Simulation summary

Task: estimate the r²SCAN result for lithium platinum fluoride (Li2PtF6) (P-31m, no. 162).
Answer: bulk modulus K 66 GPa

Q: What does r²SCAN give for ReO3-type ScF3?
A: The bulk modulus K is 99 GPa.
Measurements on it find a bulk modulus of 60 GPa (powder, high-pressure diffraction in silicone oil).

Q: What does r²SCAN give for Na4H(OH)3 (Cm, no. 8)?
A: The bulk modulus K is 33 GPa.

Task: estimate the r²SCAN result for Al4SiC4 (P63mc, no. 186).
Answer: bulk modulus K 180 GPa
Experimentally, Al4SiC4 (P63mc) has a bulk modulus of 182 GPa (powder, 295 K, energy-dispersive synchrotron X-ray diffraction to 6 GPa).

Task: estimate the r²SCAN result for Mg2Ir5SiB2 (P4/mbm, no. 127).
Answer: bulk modulus K 259 GPa

Task: estimate the r²SCAN result for Ni5Ga3 (Cmmm).
Answer: bulk modulus K 188 GPa

Task: estimate the r²SCAN result for dolomite CaMg(CO3)2 (R-3, no. 148).
Answer: bulk modulus K 99 GPa
As measured, CaMg(CO3)2 (R-3) has a bulk modulus of 94.9 GPa (dolomite, single crystal, 298 K, adiabatic).

Task: estimate the r²SCAN+rVV10 result for ZrNF (R-3m, no. 166).
Answer: bulk modulus K 193 GPa

Q: What does r²SCAN give for LiTaTeO6 (R3, no. 146)?
A: The bulk modulus K is 125 GPa.

Task: estimate the r²SCAN result for zirconium tin oxide (ZrSnO4) (Pca21, no. 29).
Answer: bulk modulus K 179 GPa

Q: What does r²SCAN give for francium uranium tantalum oxide (FrUTaO6) (P41, no. 76) (no spin)?
A: The bulk modulus K is 83 GPa.

Task: estimate the r²SCAN result for lithium tantalum sulfide (Li3TaS4) (I-42m, no. 121).
Answer: bulk modulus K 31 GPa